1. Sn2GeSeTe2 (space group P3m1, trigonal): PBEsol average electron effective mass 0.36 m₀
2. wurtzite GaP (space group P63mc), (10-10) surface, 10.0 Å film: HSE06@PBE calculated smallest valence-to-conduction band gap at the same k-point 2.231 eV [expt.: GaP (P63mc): band gap 2.19 eV (nanostructure, film, 10 K, photoluminescence excitation)]
3. NaCl-type RbH: HSE06@PBE calculated band-gap energy 3.87 eV [expt.: band gap 4.91 eV (powder, optical transmission)]
4. chalcopyrite CdGeAs2 (space group I-42d, tetragonal): PET-MAD-S 1.6+D3(BJ) (machine-learned potential) formation energy per atom -0.14 eV atom⁻¹ [expt.: formation enthalpy -64.8 kJ/mol]